{"compound": "SrIn2Ta2O9", "space_group": "I4/mmm", "system": "at 4 GPa", "method": "r²SCAN", "atomic volume [Å3/atom]": 13}
{"compound": "ordered Si0.5Sn0.5", "space_group": "P6_3mc", "method": "r²SCAN", "atomic volume [Å3/atom]": 27}
{"compound": "In2GaSb3", "space_group": "I-4m2", "method": "r²SCAN", "atomic volume [Å3/atom]": 33}
{"compound": "Hf3MoC2N2", "space_group": "P4mm", "method": "MACE-MPA-0 (machine-learned potential)", "atomic volume [Å3/atom]": 12}
{"compound": "Zr4CN3", "space_group": "Pmmm", "system": "at 3 GPa", "method": "PET-OMat-S (machine-learned potential)", "atomic volume [Å3/atom]": 12}
{"compound": "In3PAsSb", "space_group": "Imm2", "method": "rev-vdW-DF2", "atomic volume [Å3/atom]": 31}
{"compound": "titanium dioxide", "space_group": "Fd-3m", "method": "rigid-ion Morse (force field)", "atomic volume [Å3/atom]": 23, "measured": "TiO2 (P42/mnm): volume = 10.40 Å³/atom (diffraction)"}
{"compound": "rock-salt MgS", "space_group": "Fm-3m", "system": "+0.75% biaxial strain in the (111) plane", "method": "GGA-PBEsol", "atomic volume [Å3/atom]": 18, "measured": "unstrained MgS (Fm-3m): volume = 17.61 Å³/atom (diffraction)"}
{"compound": "ordered CdS0.5Se0.5", "space_group": "R3m", "method": "PET-OMat-S (machine-learned potential)", "atomic volume [Å3/atom]": 28}
{"compound": "Ga5AlN6", "space_group": "Cm", "method": "GGA-PBE", "atomic volume [Å3/atom]": 12}
{"compound": "cupric oxide", "space_group": "Cmce", "system": "biaxial ε∥ = +1.2%, (001) plane", "method": "r²SCAN+rVV10", "atomic volume [Å3/atom]": 10, "measured": "unstrained CuO (C2/c): volume = 10.13 Å³/atom (diffraction)"}
{"compound": "W4Mo3", "space_group": "I4mm", "method": "GGA-PBEsol", "atomic volume [Å3/atom]": 16}